Calculated properties

Calculations on ZnNb$_{2}$Cl$_{6}$ (space group C2/m) with rVV10 yield an average volume per atom of 21.1 Å³/atom.
With OFR2, we obtain for SnAuNaSe$_{2}$ (space group P2/c) an average volume per atom of 26.1 Å³/atom.
Calculations on Nb$_{2}$CuS$_{5}$O (space group P1) (+1.5% uniaxial strain parallel to [010]) with HSE12s yield an average volume per atom of 21.6 Å³/atom.
With PBEsol, we obtain for HfHgLaSb$_{3}$ (space group P2$_{1}$/m) an average volume per atom of 26.1 Å³/atom.
With spline MEAM (force field), we obtain for α-Ti (space group P6$_{3}$/mmc) (+2% uniaxial strain parallel to [0001]) an average volume per atom of 17.6 Å³/atom. Measurements on unstrained Ti (P63/mmc) find a volume of 17.64 Å³/atom (diffraction).
Calculations on AuAsTe$_{4}$ (space group C2/m) (under 6 GPa) with SCAN+rVV10 yield an average volume per atom of 24.2 Å³/atom.
With optB86b-vdW, we obtain for Pt$_{7}$AgGe$_{2}$ (space group Cm) an average volume per atom of 16.5 Å³/atom.
Calculations on antiperovskite SnCa$_{3}$O (biaxial ε$_{∥}$ = +1.5%, (111) plane) with CHGNet 0.3.0 (machine-learned potential) yield an average volume per atom of 23.3 Å³/atom. Measurements on unstrained SnCa3O (Pm-3m) find a volume of 22.59 Å³/atom (diffraction).
With PBEsol, we obtain for CaY2SnO6 (space group R3) an average volume per atom of 13.7 Å³/atom.
Calculations on PbCsI$_{3}$ (space group R$\bar{3}$c) with PBEsol yield an average volume per atom of 47.2 Å³/atom. Experiment gives PbCsI3 (Pnma) a volume of 44.39 Å³/atom (293 K, diffraction).
Calculations on cubic ZrBaO$_{3}$ (space group Pm$\bar{3}$m) (-1% uniaxial strain parallel to [001]) with PET-MAD-S 1.6+D3(BJ) (machine-learned potential) yield an average volume per atom of 14.6 Å³/atom. In the lab, unstrained ZrBaO3 (Pm-3m) shows a volume of 14.73 Å³/atom (diffraction).
With PBEsol, we obtain for orthorhombic Ga$_{2}$Se$_{3}$ (space group Imm2) an average volume per atom of 24.3 Å³/atom. In experiments on Ga2Se3 (Cc), the volume is 24.56 Å³/atom (diffraction).
With PBEsol, we obtain for SnPd$_{5}$As (space group P4/mmm) an average volume per atom of 15.9 Å³/atom.
With MACE-MPA-0 (machine-learned potential), we obtain for AlHf$_{4}$B$_{2}$Te (space group P$\bar{6}$m2) an average volume per atom of 18.2 Å³/atom.
With r2SCAN, we obtain for ordered CsCaBr$_{2.5}$Cl$_{0.5}$ (space group Amm2) an average volume per atom of 36.0 Å³/atom.
With SCAN+rVV10, we obtain for ZnAu$_{2}$GeTe$_{4}$ (space group I$\bar{4}$) an average volume per atom of 28.6 Å³/atom.
With SevenNet-l3i5 (machine-learned potential), we obtain for AuAg$_{3}$Ca$_{4}$Sb$_{4}$ (space group Imm2) an average volume per atom of 26.1 Å³/atom.
Calculations on HfTiCN (space group I$\bar{4}$m2) with MACE-MPA-0 (machine-learned potential) yield an average volume per atom of 11.0 Å³/atom.
Calculations on ordered In$_{0.2}$Sc$_{0.2}$Al$_{0.6}$N (space group R3m) (+2.4% uniaxial strain parallel to [0001]) with PBEsol yield an average volume per atom of 12.3 Å³/atom.
Calculations on W$_{4}$Ta (space group R$\bar{3}$m) (biaxial ε$_{∥}$ = +2%, (11$\bar{2}$0) plane) with LDA yield an average volume per atom of 16.0 Å³/atom.
With MACE-MPA-0 (machine-learned potential), we obtain for SrCa2Se3 (space group Immm) an average volume per atom of 28.2 Å³/atom.
Calculations on HfSnO$_{3}$ (space group R3m) with r2SCAN yield an average volume per atom of 14.2 Å³/atom.
Calculations on La2Si3 (space group Imm2) with r²SCAN-L yield an average volume per atom of 24.9 Å³/atom.
With r2SCAN, we obtain for TiNbNi8Ga2 (space group P-1) an average volume per atom of 11.9 Å³/atom.
Calculations on Al$_{2}$Pt$_{2}$LaSc (space group P$\bar{3}$m1) with vdW-DF3-opt1 yield an average volume per atom of 19.8 Å³/atom.
Calculations on ZrTi2Os3 (space group P-3m1) with PET-OMAD-S (machine-learned potential) yield an average volume per atom of 15.3 Å³/atom.
With PBEsol, we obtain for AlTi$_{2}$O (space group P6$_{3}$/mmc) an average volume per atom of 12.6 Å³/atom.
With MS-B86bl, we obtain for orthorhombic Ta$_{3}$N$_{5}$ an average volume per atom of 12.9 Å³/atom. Experimentally, Ta3N5 (Cmcm) has a volume of 12.82 Å³/atom (diffraction).
Calculations on Zn$_{4}$N (space group Pm$\bar{3}$m) with MACE-MPA-0 (machine-learned potential) yield an average volume per atom of 13.9 Å³/atom.
With EAM (force field), we obtain for Ni$_{5}$Fe (space group P2/m) an average volume per atom of 11.0 Å³/atom.
Calculations on Ga$_{5}$BAs$_{6}$ (space group Pmm2) with PET-OMAD-S+D3(BJ) (machine-learned potential) yield an average volume per atom of 20.3 Å³/atom.
With r2SCAN, we obtain for Ca$_{4}$NAsTe (space group Cmcm) an average volume per atom of 24.6 Å³/atom.